crystal; symmetry; case; method; remark; result; experiment
ZrSiC2; R3m; -; HSE06; -; calculated Eg (direct) 0.406 eV; -
Cs1 O4 Rb2 Tc1; #82; -; HSEsol; -; calculated Eg (direct) 2.700 eV; -
Ag2 Ba1 Se2 Si1 Te2; #42; +2% uniaxial deformation along [001]; SOGGA; -; calculated Eg (direct) 0.301 eV; -
scheelite-type zirconium germanate; -; -; HSEsol; -; calculated Eg (direct) 5.826 eV; -
ordered K₀.₂₅Rb₀.₇₅LiTe; #107; -1% (001) biaxial strain; GLLB-SC; -; calculated Eg (direct) 4.744 eV; -
ordered Cs₁.₅K₀.₅AgSb; #6; -; HSE06; -; "calculated Eg (direct) 1.638 eV; hole conductivity effective mass (directional harmonic mean) 1.871 m_e; Voigt–Reuss–Hill shear modulus 6.05 GPa; Young's modulus E in the Hill approximation 15.99 GPa; Hill-averaged Poisson ratio 0.320; longitudinal wave velocity of the polycrystalline aggregate 2.253 km s⁻¹"; -
cinnabar (mercuric sulfide); #154; +1.5% (112̄0) biaxial strain; HSE06+D3; doubtful: two programs disagree under rev-vdW-DF2; calculated Eg (direct) 2.685 eV; unstrained HgS (P3121): band gap = 2.0 eV (red form)
InScAl2N4; P3m1; -; evGW0@r2SCAN; -; calculated Eg (direct) 2.846 eV; -
tin tetrafluoride (SnF₄); #217; -; M06-2X; -; calculated Eg (direct) 9.380 eV; -
SbSeI; Pnma; -; LDA; -; calculated Eg (direct) 1.251 eV; -
Ba1 Sn2 Te3; #164; -; HSE06; -; calculated Eg (direct) 0.972 eV; -
SeO2; P42/mbc; -; LDA; -; calculated Eg (direct) 3.751 eV; -
C4H10S; P1; -; HSE06+D3(BJ); -; "calculated Eg (direct) 5.263 eV; hole conductivity effective mass (directional harmonic mean) 4.189 m_e"; -
tin monoselenide (SnSe); -; two-dimensional structure, under an in-plane biaxial strain of +1.5%; r2SCAN; doubtful: it relaxed to a cell whose proportions differ from the given one's by over 8%; calculated Eg (direct) 1.713 eV; -
barium orthovanadate (Ba₃V₂O₈); #166; +2% (0001) biaxial strain; PBEsol; -; calculated Eg (direct) 3.835 eV; unstrained Ba3V2O8 (R-3m): band gap = 3.57 eV (powder, UV-vis diffuse reflectance)
BWO (Bi₂WO₆); #41; -; AM05; -; calculated Eg (direct) 2.387 eV; -